Computed values

[r2SCAN] Y6Ni2Sn [Immm]: maximum local moment m_max = 0.05 μB, μ_0M_s = 0.02 T, magnitude of the spin polarization at the Fermi level = 8 %, energy advantage of parallel spin alignment over the best alternative arrangement = 1 meV per magnetic atom
[r2SCAN+U] CuMnCrO4 [P2/m]: maximum local moment m_max = 2.80 μB, μ_0M_s = 0.83 T, energy advantage of parallel spin alignment over the best alternative arrangement = 1 meV per magnetic atom
[r2SCAN] Co9S8 [Fm-3m]: degree of spin polarisation of a current flowing in the best direction = 0.0 %, max. AM spin splitting = 0.00 eV, mean altermagnetic spin-splitting energy ⟨ΔE⟩ = 0.000 eV
[r2SCAN] PdGa2 [Fm-3m]: cell volume per atom = 17 A^3/atom
[RPBE] antifluorite Ca2Si, compare: structure: V0 (RPBE) = 31.72 A^3/atom, formation energy computed using the RPBE functional = -0.434 eV atom⁻¹ [experimental value: Ca2Si (Pnma): formation enthalpy = -168 kJ/mol (powder, 298 K, Knudsen effusion mass spectrometry and microbalance)]
[r2SCAN] Ba3GaSiH5 [R3m]: net magnetization = 0.0 Bohr magnetons per atom
[r2SCAN] MgFe2SnS6 [P-3m1]: net magnetization = 0.0 Bohr magnetons per atom
[r2SCAN] LiMg2AlO4 [Cmmm]: net magnetization = 0.0 Bohr magnetons per atom
[r2SCAN] Cs2NaTaS4 [Fddd]: formation energy per atom = -1.5 eV atom⁻¹
[r2SCAN+rVV10] NaRu4P4 [Cmmm]: density ρ = 6.26 g/cm^3, cohesive energy Ec = 5.27 eV atom⁻¹, DOS at EF = 0.465 per eV per atom
[r2SCAN] LuHfNbO6 [P312]: density ρ = 8.17 g/cm^3, cohesive energy Ec = 7.13 eV atom⁻¹
[r2SCAN] Na3WN3 [Cmc21]: computed VBM–CBM gap = 2.1 eV